1T-CrTe2 (P-3m1) by PBE0 (remark: in its own antiferromagnetic order) -> total magnetic moment per atom 0.0 Bohr magnetons per atom [expt.: saturation moment per atom 0.7 μB (magnetisation)]
CuAl2-type iron digermanide by vdW-DF-cx (remark: in its own antiferromagnetic order) -> total magnetic moment per atom 0.0 Bohr magnetons per atom
cubic cobalt(II) oxide (Fm-3m, no. 225) by r2SCAN+D3 (remark: D3 may have made this false; in its own antiferromagnetic order) -> total magnetic moment per atom 0.0 Bohr magnetons per atom
cubic Ba2CoWO6 (Fm-3m, no. 225) by PBE (remark: in its own antiferromagnetic order) -> total magnetic moment per atom 0.0 Bohr magnetons per atom [expt.: saturation moment per atom 0.21 μB (in a saturating field, 1.6 K, pulsed-field magnetization)]
tetragonal Pb2MnO4 (P-421c, no. 114) by PBE+D3 (remark: in its own antiferromagnetic order) -> total magnetic moment per atom 0.0 Bohr magnetons per atom
orthorhombic molybdenum diiodide (MoI2) (Cmce, no. 64) by HSE06+D3 -> total magnetic moment per atom 0.0 Bohr magnetons per atom
rutile-type ruthenium dioxide by r2SCAN+rVV10 (remark: in its own antiferromagnetic order) -> total magnetic moment per atom 0.0 Bohr magnetons per atom
L12-ordered CoPt3 by r2SCAN+D4 -> total magnetic moment per atom 0.8 Bohr magnetons per atom [expt.: saturation moment per atom 0.61 μB]